Calculated properties

Crystal, Symmetry, System, observed, Theory, Remark, Result
Mg2SnS3, "P-3m1, trigonal", -, -, DFT-LDA, -, atomic volume 19.1 Å3/atom
B2NP, "I-42d, tetragonal", "+2% uniaxial deformation along [100], cell otherwise fixed", -, r2SCAN meta-GGA, -, calculated lowest direct bandgap 2.565 eV
ordered Mg0.75Hg0.25Se, "P-43m, cubic", "(111) in-plane biaxial strain of +2.4%, no out-of-plane cell relaxation", -, PBEsol+D3(BJ), -, strain energy per atom 10.75 meV atom⁻¹; mean in-plane stress σ∥ (positive = tensile) 2.555 GPa
Ti5MoAl2C4, "P3m1, trigonal", -, -, r2SCAN+SOC, -, atomic volume 12.5 Å3/atom
Ba5SrO2Se4, "C2/m, monoclinic", -, -, SevenNet-l3i5 (machine-learned potential), -, incompressibility 35 GPa
CdY2ScC, "P4/mmm, tetragonal", -, -, HSE06 hybrid DFT, -, lowest optical-branch frequency at the BZ center (negative for an imaginary mode) 91.21 cm⁻¹
VMo2TaS8, "Pmm2, orthorhombic", shear strain of +4.5% between the [010] and [100] directions, -, r2SCAN+D3(BJ), -, lowest optical-branch frequency at the BZ center (negative for an imaginary mode) 22.95 cm⁻¹
ZrTiGe2Te2, "P4mm, tetragonal", -, -, HSE06 hybrid DFT, -, atomic volume 20.2 Å3/atom
Ru2AlGa, P4/mmm, -, -, DFT-LDA, -, atomic volume 13.0 Å3/atom
SrCaCdS3, "C2/c, monoclinic", -, -, rev-vdW-DF2, -, hole effective mass (harmonic mean over directions) 0.730 m_0
Ca2V2O7, "P-1, triclinic", ε_biax = +1% in the (001) plane, "unstrained Ca2V2O7 (P-1): band gap = 2.67 eV (powder, UV-visible absorption edge)", HSE06 hybrid DFT, -, calculated lowest direct bandgap 4.545 eV
HfAlC2, P4/mmm, -, -, MS0, -, DOS within ~0.2 eV of EF 0.567 states/eV per atom; avg. Fermi velocity vF 4.658 10⁵ m/s
W5Nb3, "P-4m2, tetragonal", -, -, WC, -, atomic volume 16.8 Å3/atom
Zr3AlC, "Pm-3m, cubic", -, -, SCAN+rVV10, -, DOS within ~0.2 eV of EF 0.433 states/eV per atom
TiMo2, "Cmcm, orthorhombic", -, -, optB88-vdW, doubtful: it includes the strain energy of another functional's geometry, enthalpy of formation -0.15 eV/atom
Ca4Ag3AuP4, "Imm2, orthorhombic", -, -, SevenNet-l3i5 (machine-learned potential), -, lowest optical-branch frequency at the BZ center (negative for an imaginary mode) -39.97 cm⁻¹